* Sr3Cl2F4 in I4/mmm: HSE06 calculated minimum direct energy gap 7.55 eV
* NbNi2Pd in P21/m: r²SCAN K_0 223 GPa
* Ag2CrVSe4 in Cm: r²SCAN+rVV10 density ρ 6.34 g cm⁻³, cohesive energy 3.83 eV/atom
* Ca12Gd5ZrTiTa5O36 in P-1: HSE06 calculated bandgap energy 4.76 eV
* Ba13Au14Bi14 in P-3m1: r²SCAN atomic volume 32.9 Å³/atom
* Sr5(AsO4)3F apatite: r²SCAN E_form -2.66 eV/atom
* CsCuTeS3 in C2/m: a learned potential, on slabs that it relaxed and DFT didn't ⟨γ⟩_Wulff (MLIP-relaxed slabs, not DFT-relaxed) 0.16 J/m2, area fraction of the dominant facet family in the Wulff shape (MLIP-relaxed slabs, no DFT relaxation) 38 %, Wulff shape flatness (MLIP-relaxed slabs, no DFT relaxation) 1.11, elongation of the equilibrium crystal shape from slabs relaxed with a machine-learned potential rather than DFT 1.02, Wulff particle sphericity Ψ (surface slabs relaxed by a machine-learning force field, not DFT) 0.89
* BaTiO3 in P-1: HSE06 atomic volume 17.8 Å³/atom; vs experimental value: BaTiO3 (R3m): volume 12.84 Å³/atom (diffraction)
* CaSnO3 in Pnma, ion: O, by: vacancy, directions: 3: HSE06 (on a learned potential's structures, which DFT didn't relax again where its forces were small, with any size correction from that potential's own relaxations, and in HSE06's lattice) E_m(V_O) for 3D percolation (HSE06) 0.69 eV
* Fe13O20 in P21/c: r²SCAN+U maximum local magnetic moment 3.89 Bohr magnetons, μ_0M_s 0.00 T, energy advantage of parallel spin alignment over the best alternative arrangement -229 meV per magnetic atom
* Be6CdH12 in R-3: r²SCAN+rVV10 magnetic moment 0.00 Bohr magnetons per atom
* Li14MnN5 in Cmmm: r²SCAN maximum local magnetic moment 3.17 Bohr magnetons, μ_0M_s 0.00 T, energy advantage of parallel spin alignment over the best alternative arrangement -202 meV per magnetic atom
* FeB2 in Pnma: r²SCAN atomic volume 7.1 Å³/atom; vs experimental value: FeB2 (P6/mmm): volume 8.12 Å³/atom (diffraction)
* Hf2ZrO6 in P21/c, (001) surface, against: InP: band alignment (HSE06, as a correction to r²SCAN) HSE06 CBO vs. InP 1.31 eV, HSE06 hole injection barrier from InP 2.73 eV, lowest carrier injection barrier from InP calculated with the HSE06 hybrid functional 1.31 eV
* V3(PO4)2 in P21/c: r²SCAN+U (remark: the magnetic order is undecided) magnetic moment 0.23 Bohr magnetons per atom
* MgZrO3 in R-3: r²SCAN density ρ 4.68 g cm⁻³, energy relative to competing phases 70 meV/atom, cohesive energy 6.55 eV/atom
* CsSr2LaRu4Ir4Si4As4 in P4/mmm: r²SCAN magnetic moment 0.00 Bohr magnetons per atom
* ordered Ba0.5Sr4.5Be2TiN6 in P4/nmm, species: H2O: r²SCAN −ΔE_rxn for H2O uptake 4.56 eV per molecule, H2O uptake by weight in the first reaction step 2.1 %
* Li3VSe4 in P-43m: r²SCAN+rVV10 K_0 11 GPa
* NbNi6Al in P63/mmc, (20-21) surface, treated as non-magnetic: r²SCAN γ_surf 2.63 J/m2
* AgSbO3 in Fd-3m: r²SCAN density ρ 6.76 g cm⁻³, energy relative to competing phases -53 meV/atom, cohesive energy 3.91 eV/atom
* Ba2MgTeO6 in P-3m1: r²SCAN magnetic moment 0.00 Bohr magnetons per atom
* Ta3GaGe5 in C2, (010) surface: r²SCAN γ_surf 1.81 J/m2
* Ba24Zr3RuO31S in P4mm: r²SCAN density ρ 5.55 g cm⁻³, cohesive energy 5.56 eV/atom
* BaMgGeO4 in P63: r²SCAN density ρ 4.44 g cm⁻³, energy relative to competing phases 33 meV/atom, cohesive energy 5.31 eV/atom
* Nb4CoGa in P4/mcc: r²SCAN E_form -0.20 eV/atom
* CuGe10SbTe12 in P-3m1: r²SCAN+D4 density ρ 6.24 g cm⁻³, energy relative to competing phases 65 meV/atom
* ordered Hg0.5Cd0.25Zn0.25S in I-42m, (001) surface: r²SCAN γ_surf 0.25 J/m2
* ordered Sn0.5Ge0.5O2 in P21/c: the study of doping limits (r²SCAN, against HSE06's band edges) p-type dopability limit above the valence band edge 0.88 eV, n-type Fermi-level limit below E_C -1.67 eV
* BaCN2 in Pa-3: r²SCAN+rVV10 E_form -0.97 eV/atom; vs experimental value: BaCN2 (phase not stated): formation enthalpy -0.689 eV/atom (298 K)
* ZnB3N3Te in P-3: G0W0 with spin-orbit coupling calculated bandgap energy 1.95 eV
* CaAl2Si2-type BaMg2As2: r²SCAN E_form -1.15 eV/atom